Simulation summary

Task: estimate the DFT-LDA result for WSeTe (P63mc) (-1.5% biaxial strain in the (0001) plane).
Answer: atomic volume 21.3 A^3/atom

Q: What does DFT (PBE) give for Sn4Ge2SeTe5 (No. 156) ((0001) plane strained biaxially by +1.5%) (remark: doubtful)?
A: The electron band mass is 0.34 mₑ.

Task: estimate the DFT (PBEsol) result for HfTiO4 (I-4m2) (+2.4% biaxial strain in the (001) plane).
Answer: strain along the (001) plane normal -2.952 %

Task: estimate the HSE06@PBE result for a 2D slab of As2Se3 (+1.6% uniaxial strain along the shortest lattice vector).
Answer: calculated direct band gap 2.503 eV

Q: What does DFT (PBE) give for CsAu3O2 (P-3m1)?
A: The direction-averaged hole mass mh (harmonic mean) is 0.646 mₑ.

Task: estimate the DFT (PBEsol) result for CuAlF4 (No. 65).
Answer: electron band mass 0.66 mₑ

Q: What does SCAN give for Sc3InAl2N6 (No. 156) (remark: doubtful: it includes the strain energy of another functional's geometry)?
A: The formation energy from the elements is -1.50 eV/atom.

Task: estimate the DFT (PBE) result for Ru2Ge3 (No. 139).
Answer: orientationally averaged ρλ figure of merit 12.01 10⁻¹⁶ Ω m², ρ0λ within the basal plane 10.37 10⁻¹⁶ Ω m² and ρλ along the c-axis 17.56 10⁻¹⁶ Ω m²

Task: estimate the DFT (PBE) result for Au2AsPO8 (No. 5) ((001) plane strained biaxially by +1.5%).
Answer: lattice parameter a 7.997 angstrom, lattice constant b 6.352 angstrom, lattice parameter c 7.733 angstrom, ρ_calc 5.368 g/cm³, average nearest-neighbor distance 1.707 angstrom and shortest As–X distance (X in the first shell) 1.733 angstrom

When unstrained SrTiO3 (cubic perovskite, Pm-3m) is measured, the highest zone-centre phonon is 546 cm⁻¹ (earlier experimental reports).
Q: What does DFT (PBE) give for cubic SrTiO3 (No. 221) ((110) plane strained biaxially by -3.6%) (remark: without LO-TO splitting)?
A: The maximum zone-center phonon frequency (no LO-TO splitting) is 600 cm-1.

Task: estimate the DFT-LDA result for MoCo2Al (No. 225) (-3% [001] uniaxial strain).
Answer: atomic volume 11.9 A^3/atom

Q: What does DFT (PBE) give for MnFeP2O6 (No. 8)?
A: The mean bond length between the P site and its 3 nearest neighbours is 1.600 angstrom.

Task: estimate the GFN1-xTB (tight binding) result for B4N3P (No. 25) (+3.6% [010] uniaxial strain, lateral dimensions fixed).
Answer: strain energy per atom 17.85 meV atom⁻¹ and σ (uniaxial, tension positive) 20.85 GPa

Task: estimate the DFT (PBE) result for PdPtGeSi (No. 6).
Answer: density of states N(E) averaged over approximately EF ± 0.4 eV 0.269 states/eV per atom

Task: estimate the DFT (PBE) result for AuLi5Cl6 (No. 146) (-1.2% [0001] uniaxial strain).
Answer: electron band mass 0.60 mₑ

As measured, unstrained CuCl (F-43m) has a band gap of 3.4 eV.
Task: estimate the HSE06 hybrid DFT result for zinc-blende CuCl (+1% [001] uniaxial strain).
Answer: calculated band-gap energy 2.44 eV